Simulation summary

Within HSEsol, cubic Ni3SnN [Pm-3m] is found to have a volume of 11.1 Å³/atom.
Within vdW-DF2, trigonal LiI [P-3m1] ([1-100] axis strained uniaxially by -0.5%) (remark: without LO-TO splitting) is found to have a highest zone-center phonon of 279 cm-1. As measured, LiI (Fm-3m) has a highest zone-centre phonon of 144 cm⁻¹ (film, far-infrared transmission).
Sr2Au4ZnAgAl4 [C2/m] was studied in r2SCAN+SOC (remark: doubtful: it includes the strain energy of another functional's geometry), where its energy of mixing from SrAu2AgAl2 and SrAu2ZnAl2 in the P-3m1 structure equals -3.561 meV/atom.
Ga4NP2Sb [P3m1] was studied in r2SCAN+SOC, where its formation energy equals -0.17 eV/atom.
Within r2SCAN+D3(BJ), trigonal SiP [P-3m1] (under biaxial strain of +1% in the (0001) plane, other dimensions fixed) is found to have an energy relative to the unstrained cell of 2.731 meV/atom and a mean in-plane stress, positive in tension of 2.143 GPa.
monoclinic Al2B2PAs3 [Cm] was studied in GGA-PBEsol (remark: without LO-TO splitting), where its highest zone-center phonon equals 631 cm-1.
KMg2Cd2P3 [R-3m] was studied in PET-OMat-S (machine-learned potential), where its volume equals 24.3 Å³/atom.
TaNO [C2/m] (-3% uniaxial strain along [001]) was studied in WC, where its volume equals 13.3 Å³/atom. As measured, unstrained TaNO (C2/m) has a volume of 13.51 Å³/atom (diffraction).